Computed values

Crystal & Space group & Functional & Calculated minimum direct band gap [eV] & experiment \\
\hline
Sb$_{2}$Se$_{2}$S & P2$_{1}$/m & r²SCAN+rVV10 & 1.14 & Sb2Se2S (alloy, Pnma): band gap = 1.25 eV (nanostructure, optical absorption) \\